* InGaSe2 (R3m), +3% biaxial strain in the (0001) plane, other dimensions held: r²SCAN+D3(BJ) calculated direct gap E_g,dir 0.330 eV
* tetragonal Ti₂PbSrO₆ (I-42m, no. 121), +3% [001] uniaxial strain, lateral dimensions fixed: DFT-PBE calculated direct gap E_g,dir 1.917 eV
* AlBO3 (R-3c), on the lattice of GaBO3: DFT-PBE calculated direct gap E_g,dir 5.039 eV
* rhombohedral ordered Sc₀.₅In₀.₂₅Al₀.₂₅N (R-3m, no. 166), ε_biax = +1.2% in the (0001) plane: LDA (VWN) calculated direct gap E_g,dir 2.094 eV
* calcite-type GaBO₃, ε_biax = +1.5% in the (0001) plane: PBE0@PBE calculated direct gap E_g,dir 6.033 eV
* GeSe, nanosheet, uniaxially strained by +2.4% along a shortest lattice vector, transverse dimensions unchanged: HSE06@PBE calculated direct gap E_g,dir 1.348 eV
* BiSbSeTe₂, nanosheet, biaxial strain ε_∥ = +2%: DFT-PBE calculated direct gap E_g,dir 0.965 eV
* HfZr3O8 (P-4m2), +3.6% uniaxial strain along [001], other dimensions held: HSE06@PBE calculated direct gap E_g,dir 6.234 eV
* trigonal SnZrHfS₆ (P3m1, no. 156), ε_biax = +2% in the (0001) plane: HSE06@PBE calculated direct gap E_g,dir 2.548 eV
* cubic BaZrO3 (Pm-3m), -2.4% uniaxial strain along [110]: GW (G0W0@PBE) calculated direct gap E_g,dir 4.640 eV [lab value: unstrained BaZrO3 (cubic perovskite, Pm-3m): smallest direct gap = 4.86 eV (UV-visible transmittance)]
* orthorhombic ordered Sn₀.₂₅Ge₀.₂₅Si₀.₅O₂ (Cmm2, no. 35), ε_biax = -1% in the (001) plane: HSE06@PBE calculated direct gap E_g,dir 4.590 eV
* KLaZr2O6 (I-42m): DFT-PBE calculated direct gap E_g,dir 3.670 eV